DFT results

Crystal, Symmetry, measured, Method, Result
Sc5MgAl3, P63/mcm, -, r²SCAN, enthalpy of formation -0.36 eV atom⁻¹
NbLu3O7, C2221, "NbLu3O7 (alloy, Fm-3m): band gap 3.8 eV (absorption edge in optical transmission)", r²SCAN, calculated band gap 3.08 eV
Bi2Ca2Ra2S, I4/mmm, -, HSE, calculated minimum direct energy gap 1.00 eV; calculated band-gap energy (incl. SOC) 0.39 eV
Ru2Sr2O7, Fd-3m, -, r²SCAN, net magnetic moment μ 0.02 Bohr magnetons per atom